Simulation summary

orthorhombic Au2BaP4 (space group Fddd, no. 70), +1% (010) biaxial strain | DFT-r2SCAN | volume: 23.5 Å³ per atom [measured: unstrained Au2BaP4 (Fddd): volume = 22.54 Å³/atom (293 K, diffraction)]
monoclinic CdAu2SiSe2STe (space group Cm, no. 8) | DFT-HSE06 | volume: 26.5 Å³ per atom
tetragonal Pt2Co5Mn (space group I4/mmm, no. 139) | SevenNet-l3i5 (machine-learned potential) | volume: 12.4 Å³ per atom
hexagonal SnNi3La2 (space group P-6m2, no. 187) | r2SCAN+SOC | volume: 21.8 Å³ per atom
Cu2In2B (space group Immm) | PET-MAD-S 1.6 (machine-learned potential) | volume: 15.2 Å³ per atom
monoclinic AlGaP2 (space group Cm, no. 8) | SevenNet-0 (machine-learned potential) | volume: 20.9 Å³ per atom
orthorhombic NaO2Cl (space group Cmcm, no. 63) | DFT-PBEsol | volume: 15.1 Å³ per atom
monoclinic Cd3STe2 (space group C2, no. 5) | DFT-HSE06 | volume: 28.3 Å³ per atom
tetragonal Nb2LuLaO8 (space group I-4, no. 82) | MACE-MPA-0 (machine-learned potential) | volume: 13.3 Å³ per atom
tetragonal CuRhZn4 (space group I4/mmm, no. 139) | MACE-MPA-0 (machine-learned potential) | volume: 16.9 Å³ per atom
Mo4N3 (space group Cmmm) | DFT-HSE06 | volume: 10.7 Å³ per atom
monoclinic Zn3HgS4 (space group Cm, no. 8), at 1.5 gigapascals | DFT-r2SCAN | volume: 20.6 Å³ per atom